DFT results

In experiments on LaPd2Al3 (P6/mmm), the volume is 18.51 Å³/atom (diffraction). Within DFT (r2SCAN), LaPd₂Al₃ intermetallic in P6/mmm is found to have a volume of 18.7 Å³ per atom.
Within r²SCAN+U, NaCoO₂ (sodium cobalt oxide) in P6₃/mmc is found to have a volume of 9.3 Å³ per atom.
Within DFT (r2SCAN), Mo2B7 in P-3m1 is found to have a volume of 8.4 Å³ per atom.
Sr₃Ir(CN)₃ in P6₃/m was studied in DFT (r2SCAN), where its volume equals 18.5 Å³ per atom.
Within r²SCAN+rVV10, RbBrClF in Cm is found to have a volume of 29.6 Å³ per atom.
In experiments on BaTiO3 (R3m), the volume is 12.83 Å³/atom (diffraction). rhombohedral barium titanium oxide in R3m was studied in hybrid DFT (HSE06), where its volume equals 12.9 Å³ per atom.
Within DFT (r2SCAN), Li₃Ag₄In intermetallic in Im3̄m is found to have a volume of 16.9 Å³ per atom.
Within DFT (r2SCAN), LaAu5 in P6/mmm is found to have a volume of 21.1 Å³ per atom.
Within DFT (r2SCAN), Dy₂Sc₃S₆ (dysprosium scandium sulfide) in C2/m is found to have a volume of 20.6 Å³ per atom.
PtCdIn intermetallic in P4₂/mmc was studied in DFT (r2SCAN), where its volume equals 21.8 Å³ per atom.
K2MgSnSe4 in I-42m was studied in r²SCAN+rVV10, where its volume equals 27.5 Å³ per atom.
As measured, CsLa2CuSe4 (Cmcm) has a volume of 29.83 Å³/atom (diffraction). CsLa₂CuSe₄ (cesium lanthanum copper selenide) in Cmcm was studied in DFT (r2SCAN), where its volume equals 30.5 Å³ per atom.